Crystal	Space group	Theory	V/N [Å³/atom]	experiment
ScPaF₈	No. 112	r2SCAN+rVV10	12	-
Ni₂BeSi₂	No. 139	r2SCAN meta-GGA	11	-
mercury(II) bromide	No. 61	r2SCAN+D4	33	HgBr2 (Cmc21): volume = 32.73 Å³/atom (diffraction)
CsCu₃CdF₁₂	No. 166	HSE06 hybrid DFT	17	-
Cs2CuSb	Cmcm	r2SCAN+rVV10	39	-
Na₇Mn₂Cl₉F₂	No. 12	r2SCAN+U	22	-
AgBI₄	No. 9	r2SCAN+rVV10	35	-
ZrBe	No. 63	DFT (PBE)	16	-
Sr2(SeO3)(SeO4)	P-1	r2SCANh	15	-
protactinium tetrabromide	No. 141	r2SCAN meta-GGA	32	volume = 30.98 Å³/atom (diffraction)
Na₂TiCl₄	No. 55	r2SCAN+U+rVV10	22	volume = 22.92 Å³/atom (diffraction)
WFeP₂	No. 194	r2SCAN meta-GGA	13	-
Na₂As₂Se₃S	No. 1	r2SCAN meta-GGA	25	-
ErTmAu2	Fm-3m	DFT (PBE)	23	-
silver chloroplatinate	No. 162	r2SCAN meta-GGA	22	-
FeIr₃	No. 65	r2SCAN meta-GGA	14	-
lithium triborate	No. 20	r2SCAN meta-GGA	7	LiB3O5 (Pna21): volume = 8.98 Å³/atom (123 K, diffraction)
HgZr₂O₄F₂	No. 12	r2SCANh	12	-
Li2BeOF2	R3m	PBE0	8	-
MnFe₃B	No. 38	r2SCAN meta-GGA	10	-
Ba₄P₂O	No. 139	r2SCAN meta-GGA	32	-
Cs₂KSbF₆	No. 129	r2SCAN+rVV10	21	-
HgSc₂Se₄	No. 164	r2SCAN+rVV10	26	-
AuSiP	R3m	r2SCAN+rVV10	20	-
SrAu2S2	I41/amd	r2SCAN+rVV10	24	-
Mn₁₄Ni₈Si₇	No. 225	r2SCAN+rVV10	12	-
LiAlSi2N4	Pc	r2SCAN meta-GGA	10	-
MnRhPtZn	No. 99	DFT (PBEsol)	14	-
LiYScIr	P4/nmm	r2SCAN meta-GGA	19	-
C3NI	P21/m	r2SCAN+D4	21	-
Ir₂Os₃ReO₁₂	No. 10	DFT (PBEsol)	11	-
ErHTe	No. 194	DFT (PBE)	19	-